When Si7C [Amm2] (biaxially strained by -1% in the (010) plane) is calculated with DFT (PBEsol), the lattice constant a is 3.592 Å, the lattice constant b is 7.403 Å, the lattice constant c is 10.25 Å, the density is 2.542 g/cm³, the mean distance to the nearest neighbour is 2.130 Å and the shortest distance from Si to its first shell of neighbours is 1.979 Å.

When tialite (aluminium titanate) is calculated with HSE06 hybrid DFT, the calculated band gap is 4.75 eV.

When K2YO6I [Fm-3m] is calculated with r2SCAN meta-GGA, the static dielectric constant is 12.3.

When InSn [P4/mmm] (under uniaxial strain of +2% in the [100] direction, other dimensions fixed) is calculated with r2SCAN+SOC, the density of states within about 0.2 eV of the Fermi level is 0.501 states/eV per atom, the mean Fermi velocity is 11.54 10⁵ m/s and the uniaxial stress, positive in tension is 1.609 GPa.

When Pd2Ga3 [P-3m1] is calculated with r2SCAN-L, the volume is 16.6 Å³/atom.

When La2Rh3Ge [R-3m] (-4.5% biaxial strain in the (0001) plane) is calculated with PET-OMat-S (machine-learned potential), the energy relative to the unstrained cell is 44.12 meV/atom and the mean in-plane stress, positive in tension is -9.038 GPa.

We ran r2SCAN meta-GGA on Ba3Lu4O9 [R3] (-0.75% uniaxial strain along [1-100]) and found that its volume is 16.1 Å³/atom. Measurements on unstrained Ba3Lu4O9 (R3) find a volume of 16.24 Å³/atom (diffraction).

When Ni5Si [Cmmm] is calculated with PBEsol+SOC, the density of states within about 0.2 eV of the Fermi level is 1.252 states/eV per atom, the largest spin moment on one atom is 0.057 μB and the largest orbital moment on one atom, in size is 0.004 μB.

We ran HSE06 hybrid DFT on ordered W0.5Mo0.5PtAl2 [Pmmm] and found that its calculated band gap is 0.00 eV.

We ran MACE-MPA-0 (machine-learned potential) on MnAu5 [P-62m] (pressure: 3 GPa) (remark: without LO-TO splitting) and found that its highest zone-center phonon frequency is 154 cm-1.

When alpha-titanium [P63/mmc] (biaxially strained by -2.4% in the (10-10) plane) is calculated with EAM (force field), the energy relative to the unstrained cell is 12.38 meV/atom and the mean in-plane stress, positive in tension is -4.800 GPa.

We ran vdW-DF-cx on TaPd2 [Immm] (biaxially strained by -2.25% in the (100) plane) and found that its volume is 15.1 Å³/atom. Experimentally, unstrained TaPd2 (Immm) has a volume of 15.36 Å³/atom (diffraction).